Simulation summary

GGA-PBEsol run on InScSTe2, sheet finished: lowest Γ-point phonon frequency excluding acoustic modes (imaginary reported as negative) = 22.68 1/cm
HSE06@PBE run on CaCl2, sheet, +3% uniaxial strain in its plane, at right angles to a shortest lattice vector, other dimensions held finished: electron affinity = 1.60 eV
PET-MAD-S 1.6+D3(BJ) (machine-learned potential) run on BiSbSe₂Te, 2D sheet, +4% uniaxial strain along a shortest lattice vector, other dimensions held finished: E(ε) − E(0) = 8.434 meV atom⁻¹, uniaxial stress as force per unit width (positive for tension) = 2.163 N/m
GGA-PBEsol run on Zn₂HgCdS₄ (space group P3m1) finished: cell length a = 3.944 Å, unit cell dimension c = 13.11 Å, volumetric mass density = 5.380 g/cm^3, average nearest-neighbor distance ⟨d_NN⟩ = 2.377 Å, shortest center-to-vertex distance in the Hg coordination polyhedron = 2.508 Å, longest Hg bond length in the first coordination shell = 2.514 Å
GGA-PBEsol run on GaSr₃N₃ (space group P6₃/m) finished: cell length a = 7.518 Å, unit cell dimension c = 5.371 Å, volumetric mass density = 4.732 g/cm^3, average nearest-neighbor distance ⟨d_NN⟩ = 2.176 Å; vs observed: a = 7.584, c = 5.41 Å (235 K, X-ray diffraction), density = 4.616 g/cm³ (hexagonal, 235 K, calculated from X-ray cell)
GGA-PBE run on TiHfSe₂Te₂, 2D sheet, +1.5% uniaxial strain along a shortest lattice vector, other dimensions held finished: average nearest-neighbor distance ⟨d_NN⟩ = 2.673 Å, thickness excluding van der Waals radii = 3.327 Å, shortest center-to-vertex distance in the Hf coordination polyhedron = 2.631 Å, longest Hf bond length in the first coordination shell = 2.913 Å
r2SCAN+D3(BJ) run on orthorhombic silicon(IV) selenide, +1.5% biaxial strain in the (001) plane, other dimensions held finished: average nearest-neighbor distance ⟨d_NN⟩ = 2.281 Å, shortest center-to-vertex distance in the Si coordination polyhedron = 2.281 Å, longest Si bond length in the first coordination shell = 2.281 Å
GGA-PBEsol run on AgCu3O2 (space group R-3m) finished: elastic tensor component C13 = 85.08 GPa, elastic tensor component C33 = 110.1 GPa, elastic tensor component C44 = 6.16 GPa, ν_H = 0.443, longitudinal acoustic velocity (polycrystalline average) = 3.940 km s⁻¹, shear sound speed (polycrystalline) = 1.265 km s⁻¹
r²SCAN run on TiZr₃O₈ (space group Amm2), at 8 GPa finished: longest O bond length in the first coordination shell = 2.074 Å, volumetric change = -4.008 %
PET-MAD-S 1.6 (machine-learned potential) run on GaAl₅P₆ (space group P31m) finished: V/N = 20.5 Å³/atom
Stillinger-Weber (force field) run on Hg₅CdS₆ (space group Pm), -2.25% biaxial strain in the (001) plane, other dimensions held finished: E(ε) − E(0) = 12.76 meV atom⁻¹, half-trace of the in-plane stress tensor (compression negative) = -3.775 GPa
PET-MAD-S 1.6 (machine-learned potential) run on monoclinic NaOH (space group P21/m), -2% biaxial strain in the (001) plane finished: V/N = 9.8 Å³/atom; vs observed: unstrained NaOH (P21/m): volume = 10.98 Å³/atom (diffraction)